* CdSnPBi [R3m]: DFT-PBE lattice parameter a 4.482 Å, lattice constant c 22.41 Å
* La5LuO9 [Cm], point defect N_O (site 2 of 9), N doping level: 5.56%: DFT-PBEsol lattice parameter a 13.65 Å, length of lattice vector b 3.854 Å, lattice constant c 9.010 Å, mean dopant–neighbour distance over the 4 closest atoms 2.452 Å, relative change in mean atomic volume 0.302 %
* Li4CaMgSi2 [R3m]: DFT-PBEsol lattice parameter a 4.489 Å, lattice constant c 25.17 Å
* orthorhombic tridymite (silicon(IV) oxide) [C222_1]: DFT-PBE lattice parameter a 5.032 Å, length of lattice vector b 8.909 Å, lattice constant c 8.406 Å, mass density 2.118 g/cm^3, average distance from each atom to its closest neighbor 1.631 Å, shortest interatomic distance 1.625 Å; vs experiment: a = 5.034, b = 8.755, c = 8.212 Å (diffraction, on the paper's own axes), density 2.26 g/cm³ (α-tridymite, natural mineral)
* Li2S (dilithium sulfide) [I4/mmm], with -1% equibiaxial strain applied parallel to (001): DFT-PBEsol lattice parameter a 3.959 Å, lattice constant c 5.740 Å
* HfZr2Se6 [P-3m1], point defect Bi_Zr, 1 in every 8 substituted: PBE+D3(BJ) lattice parameter a 3.770 Å, lattice constant c 17.98 Å, mean dopant–neighbour distance over the 6 closest atoms 2.834 Å, relative change in mean atomic volume 1.040 %
* Pd5PtZnAl [P4/mmm]: DFT-PBEsol lattice parameter a 3.854 Å, lattice constant c 7.697 Å, mass density 11.91 g/cm^3, average distance from each atom to its closest neighbor 2.718 Å, average nearest-neighbor distance around Pt (CN = 12) 2.719 Å, average nearest-neighbor distance around Pd (CN = 12) 2.725 Å
* YbTlSSe [R3m]: DFT-PBE lattice parameter a 4.179 Å, lattice constant c 20.76 Å, mass density 7.752 g/cm^3, average distance from each atom to its closest neighbor 2.904 Å, shortest interatomic distance 2.798 Å
* rutile vanadium(IV) oxide: DFT-PBE lattice parameter a 4.582 Å, lattice constant c 2.839 Å; vs experiment: a = 4.53, c = 2.869 Å (rutile, tetragonal high-temperature phase)
* brucite-type H2NiO2, point defect Fe_Ni, 1 in every 9 substituted: rev-vdW-DF2 lattice parameter a 3.156 Å, lattice constant c 4.450 Å, mean dopant–neighbour distance over the 6 closest atoms 2.106 Å, relative change in mean atomic volume 0.967 %
* ordered PtGe0.375Si0.625 [Pm]: DFT-r2SCAN lattice parameter a 5.664 Å, length of lattice vector b 7.301 Å, lattice constant c 6.036 Å
* ordered In0.25Ga0.75Te0.5Se0.5 [P3m1], point defect I_Te (next to 3 In), 1 in every 8 substituted: PBE+D3(BJ) lattice parameter a 3.996 Å, lattice constant c 16.39 Å, mean dopant–neighbour distance over the 3 closest atoms 2.953 Å, relative change in mean atomic volume 0.286 %